Q: What does DFT (r2SCAN) give for Al3GaSb2As2 [#6] (+2% uniaxial strain along [010]) (remark: without LO-TO splitting)?
A: The highest Γ-point phonon frequency is 353 cm-1.

Q: What does PET-OMat-S (machine-learned potential) give for Zr4CN3 [Pm-3m] (at 7.5 GPa)?
A: The Voigt–Reuss–Hill shear modulus is 158.8 GPa, the E_VRH is 397.5 GPa, the C11 is 557.1 GPa, the C12 is 121.1 GPa, the C44 is 128.3 GPa and the Poisson's ratio (Voigt–Reuss–Hill average) is 0.251.

Task: estimate the MACE-MPA-0 (machine-learned potential) result for Co3Cu [Pmmm].
Answer: enthalpy of formation 0.10 eV atom⁻¹

Q: What does rev-vdW-DF2 give for MgSnO3 [R3m]?
A: The a-axis lattice constant is 3.268 angstrom, the cell length c is 22.64 angstrom, the crystal density is 4.545 g/cm^3, the average distance from each atom to its closest neighbor is 2.032 angstrom, the shortest O nearest-neighbour distance is 1.887 angstrom and the longest O bond length in the first coordination shell is 2.136 angstrom.

Task: estimate the DFT-PBE result for Y2GaBN4 [#8].
Answer: atomic volume 16.4 Å^3/atom

Q: What does DFT-PBEsol give for cesium tantalum sulfide (CsTaS3) [#186]?
A: The theoretical VBM–CBM gap is 0.28 eV.

Task: estimate the EAM (force field) result for TaW [P4/nmm].
Answer: atomic volume 16.8 Å^3/atom

Q: What does DFT-PBE give for RuCoNi2Si8 [P2/m] (at 5 GPa)?
A: The longest Co bond length in the first coordination shell is 2.316 angstrom and the dilatation ΔV/V is -3.087 %.

In experiments on unstrained SnCu3 (Pmmn), the volume is 14.05 Å³/atom (diffraction).
Task: estimate the r2SCAN+rVV10 result for Cu3Ti-type SnCu3 (+2.4% biaxial strain in the (001) plane).
Answer: atomic volume 14.1 Å^3/atom

Q: What does WC give for ordered Sn0.25Si0.25Ge0.5 [#8]?
A: The enthalpy of formation is 0.05 eV atom⁻¹.

Q: What does DFT (r2SCAN) give for ordered Ta0.125Nb0.875N [#25] (+3% uniaxial strain along [010])?
A: The longest Ta bond length in the first coordination shell is 2.222 angstrom and the average strain perpendicular to the loading direction is -0.533 %.

Task: estimate the hybrid DFT (HSE06) result for a nanosheet of PbHfPBr (remark: doubtful: this k-mesh is coarse for a metal).
Answer: E_vac − EF 4.06 eV

In the lab, TiS2 (P-3m1) shows a volume of 18.96 Å³/atom (diffraction).
Q: What does DFT (LDA) give for TiS2 (titanium disulfide) [#164]?
A: The atomic volume is 17.3 Å^3/atom.

Q: What does GFN1-xTB (tight binding) give for SnSi5C6 [#146] (-1.6% biaxial strain in the (0001) plane)?
A: The effective mass of electrons is 0.61 m₀.

Task: estimate the WC result for a nanosheet of ordered W0.5Mo0.5Se2 (+0.75% uniaxial strain in its plane, at right angles to a shortest lattice vector).
Answer: E_vac − E_CBM 3.83 eV

Q: What does PBE+D3(BJ) give for BiSbTe3 [#10] (+3% uniaxial strain along [010])?
A: The a-axis lattice constant is 7.432 angstrom, the unit-cell edge length b is 4.438 angstrom, the cell length c is 10.30 angstrom, the crystal density is 7.141 g/cm^3, the average distance from each atom to its closest neighbor is 3.046 angstrom and the shortest Te nearest-neighbour distance is 2.989 angstrom.

Task: estimate the SevenNet-l3i5 (machine-learned potential) result for Hf3ZrO8 [I-42m] (remark: without LO-TO splitting).
Answer: highest Γ-point phonon frequency 694 cm-1

Q: What does MACE-MPA-0 (machine-learned potential) give for GeBi2S2Te2 [#119]?
A: The enthalpy of formation is -0.09 eV atom⁻¹.

Task: estimate the PBE+D3(BJ) result for zirconium platinum sulfide (ZrPtS4) [#12].
Answer: crystal density 5.652 g/cm^3, average distance from each atom to its closest neighbor 2.443 angstrom, a-axis lattice constant 11.42 angstrom, unit-cell edge length b 13.89 angstrom, cell length c 8.324 angstrom and β angle of the conventional unit cell 132.5 deg

Q: What does DFT-PBEsol give for Li3N [P6/mmm] (+1% uniaxial strain along [0001])?
A: The average strain perpendicular to the loading direction is -0.044 %.

Q: What does DFT-PBEsol give for ordered Sn0.75Si0.25O2 [#71] (Immm order)?
A: The a-axis lattice constant is 6.157 angstrom, the unit-cell edge length b is 6.552 angstrom, the cell length c is 6.563 angstrom, the crystal density is 6.425 g/cm^3 and the average distance from each atom to its closest neighbor is 1.906 angstrom.

Q: What does DFT-PBEsol give for gallium bromide (Ga4Br7) [#166]?
A: The theoretical minimum direct band gap is 1.883 eV.

Q: What does DFT-PBE give for NiIrGeSi [#11]?
A: The Ir-site bond length averaged over the 6 nearest neighbours is 2.478 angstrom.

Measurements on unstrained BaSnO3 (cubic perovskite, Pm-3m) find a smallest direct gap of 3.1 eV (single crystal, optical transmission).
Q: What does GW (G0W0 from PBE) give for cubic barium stannate (+2.4% biaxial strain in the (110) plane)?
A: The theoretical minimum direct band gap is 1.254 eV.

Q: What does DFT-PBE give for ordered Ta0.5Nb0.5C [#123]?
A: The electronic density of states near the Fermi level (within about 0.2 eV) is 0.338 states/eV per atom, the average electron speed at the Fermi level is 8.484 10⁵ m/s, the ħω_p (directional average) is 7.658 eV, the in-plane Drude plasma frequency is 7.619 eV, the c-axis unscreened plasma energy is 7.736 eV and the ρ0λ averaged over transport directions is 7.274 10⁻¹⁶ Ω m².

Task: estimate the DFT-PBE result for ordered Zr0.5Ti0.5N [#123] (remark: doubtful: it includes the strain energy of another functional's geometry).
Answer: enthalpy of formation -1.66 eV atom⁻¹

Task: estimate the DFT (r2SCAN) result for lanthanum lutetium scandium oxide (LaLuSc2O6) [#155] (remark: doubtful: it includes the strain energy of another functional's geometry).
Answer: enthalpy of formation -3.78 eV atom⁻¹

Q: What does PW91 give for ordered HgTe0.5S0.5 [#166]?
A: The electronic density of states near the Fermi level (within about 0.2 eV) is 0.511 states/eV per atom and the average electron speed at the Fermi level is 5.780 10⁵ m/s.

Task: estimate the PET-OMat-S (machine-learned potential) result for nickel palladium silicide (NiPdSi2) [#4] (at 8 GPa).
Answer: atomic volume 12.4 Å^3/atom

Q: What does DFT (r2SCAN) give for FeRhPtAl [Pmmm]?
A: The theoretical VBM–CBM gap is 0.00 eV.

Task: estimate the DFT-PBE result for a nanosheet of ordered GeS0.5Se1.5.
Answer: average distance from each atom to its closest neighbor 2.523 angstrom, height difference Δz between the highest and lowest atoms 3.127 angstrom, a-axis lattice constant 3.578 angstrom, unit-cell edge length b 12.42 angstrom and Ge-site bond length averaged over the 6 nearest neighbours 2.547 angstrom

Q: What does DFT-PBEsol give for hafnium tin oxide (HfSnO4) [#65] (+2.4% uniaxial strain along [001])?
A: The longest Sn bond length in the first coordination shell is 2.101 angstrom and the average strain perpendicular to the loading direction is -0.791 %.